BaSb$_2$Al$_2$O$_7$ in R32, uniaxial ε_[11-20] = +2.4%, ε$_⊥$ = 0
functional: AM05
computed lowest direct band-gap energy E$_{dir}$: 3.604 eV

Sc$_5$InN$_6$ in Pmmm
functional: HSE
computed lowest direct band-gap energy E$_{dir}$: 1.487 eV

SrOBr in C2/m, at 1.5 GPa
functional: rVV10
remark: without LO-TO splitting
top zone-centre optical mode: 764 cm^-1

HfTiSn$_2$S$_4$Se$_4$ in P1
functional: vdW-DF3-opt2
volume: 23.7 Å³ per atom

Zr$_2$S$_3$Se in C2/m
functional: HISS
computed VBM–CBM gap: 1.69 eV

Ag$_3$VS$_2$Te$_2$ in Cmm2
functional: PET-MAD-S 1.6 (machine-learned potential)
shear modulus (VRH average): 8.67 GPa
VRH Young's modulus: 22.85 GPa
polycrystalline Poisson's ratio ν (Hill average): 0.317
speed of sound (longitudinal, polycrystalline): 2.598 km s⁻¹
polycrystalline shear wave velocity: 1.344 km s⁻¹
Debye characteristic temperature from elastic data: 144.2 K

CuAuAg$_4$ in C2/m
functional: optB86b-vdW
computed VBM–CBM gap: 0.00 eV

Rb$_2$NaZrOF$_5$ in I4mm
functional: r²SCAN
remark: without LO-TO splitting
top zone-centre optical mode: 784 cm^-1

VSi$_2$C$_3$ in P3m1
functional: HSE
second-order elastic constant C$_{44}$: -112.7 GPa
largest local spin magnetic moment μ$_{spin}$: 0.848 Bohr magnetons

trigonal GST-147, uniaxial ε_[11-20] = +1.5%, ε$_⊥$ = 0
functional: rVV10
lowest ω$_{opt}$(Γ) (< 0 if imaginary): -37.10 cm^-1

Ga$_4$Al$_3$Sb$_4$As$_3$ in R3m
functional: TASK
hole conductivity effective mass (directional harmonic mean): 0.171 m_e

CaRh3GaGe in P-6m2
functional: PET-OMAD-S (machine-learned potential)
remark: without LO-TO splitting
top zone-centre optical mode: 290 cm^-1

silver thiophosphate (Ag$_3$PS$_4$) in P-43m, +1.5% isotropic strain within the (111) plane
functional: DFT-LDA
remark: without LO-TO splitting
top zone-centre optical mode: 459 cm^-1

quartz (silica) in P3$_2$21, +6.75% [1-100]/[0001] shear strain
functional: PET-OMAD-S (machine-learned potential)
lowest ω$_{opt}$(Γ) (< 0 if imaginary): 111.1 cm^-1

Ca$_3$As$_2$P in P-62m, ε_[0001] = +0.75%, uniaxial
functional: r²SCAN
strain energy E$_s$: 0.436 meV per atom
applied uniaxial stress (σ > 0 for tension): 0.729 GPa

Sn$_2$As$_2$Te$_5$ in Cm
functional: r²SCAN
remark: doubtful
mean density of states in a window of roughly ±0.2 eV centred on E$_F$: 0.179 states/eV per atom

Cu3BS4 in I-42m
functional: r²SCAN
phonon contribution to the basal-plane electrical resistivity at 300 K: 34.71 μΩ·cm
phonon-limited electrical resistivity ρ$_c$ at 300 K: 26.28 μΩ·cm
λ: 0.269
electronic mean free path ℓ at 300 K: 7.683 nm

CuRh3 in P4/mmm
functional: HSE
remark: doubtful: it includes the strain energy of another functional's geometry
heat of formation: 0.05 eV atom⁻¹

In$_3$TiAl$_2$Sb$_6$ in Pmm2
functional: DFT-LDA
mean density of states in a window of roughly ±0.4 eV centred on E$_F$: 0.342 states/eV per atom
spin polarisation of the electronic states near the Fermi level: 61.40 %
largest local spin magnetic moment μ$_{spin}$: 0.974 Bohr magnetons

Sn3Ge2Si3 in P3m1
functional: r²SCAN
mean density of states in a window of roughly ±0.2 eV centred on E$_F$: 0.146 states/eV per atom

Cd$_3$ZnS$_3$Se in R3m
functional: GGA-PBEsol
hole conductivity effective mass (directional harmonic mean): 0.276 m_e
shear modulus (VRH average): 19.93 GPa
VRH Young's modulus: 54.04 GPa
second-order elastic constant C$_{11}$: 94.25 GPa
second-order elastic constant C$_{12}$: 48.05 GPa

melonite (nickel ditelluride)
functional: DFT-LDA
remark: without LO-TO splitting
top zone-centre optical mode: 229 cm^-1

KZn2BO3Br2 in R32
functional: MS1
conduction-band effective mass: 0.46 m_e

Zr$_2$TiSi$_6$ in C222
functional: r²SCAN
crystallographic density D$_x$: 4.657 g/cm³
mean NN distance: 2.623 Å
lattice parameter along the a axis: 4.887 Å
b lattice parameter: 8.577 Å
cell parameter along the c axis: 6.786 Å
average nearest-neighbor distance at the 10-coordinate Ti site: 2.758 Å

Mg$_2$RuIn$_2$Ga in C2/m
functional: HSE
polycrystalline shear wave velocity: 2.594 km s⁻¹
Debye characteristic temperature from elastic data: 319.6 K

SiTeS in I2$_1$2$_1$2$_1$
functional: r²SCANh
computed VBM–CBM gap: 2.01 eV

LaYO2Se in I4mm
functional: GGA-PBEsol
mean electronic dielectric constant ε$_∞$: 6.325
orientationally averaged refractive index in the long-wavelength limit: 2.515
extraordinary minus ordinary refractive index: -0.227

Ba3V2O8 in R-3m, -0.5% biaxial strain in the (0001) plane
functional: GGA-PBEsol
volume: 15.4 Å³ per atom
experimental value: unstrained Ba3V2O8 (R-3m): volume = 15.88 Å³/atom (diffraction)

TaZr$_4$TiN$_6$ in P4mm
functional: PET-OMat-S (machine-learned potential)
remark: without LO-TO splitting
top zone-centre optical mode: 616 cm^-1

Ta$_2$WSi$_6$ in C222
functional: r²SCAN
lowest ω$_{opt}$(Γ) (< 0 if imaginary): 129.3 cm^-1

CsNaMg$_2$SbAs in Imm2
functional: PET-MAD-S 1.6 (machine-learned potential)
volume: 31.5 Å³ per atom

MgCdTeS in Cm
functional: PET-MAD-S 1.6 (machine-learned potential)
volume: 28.6 Å³ per atom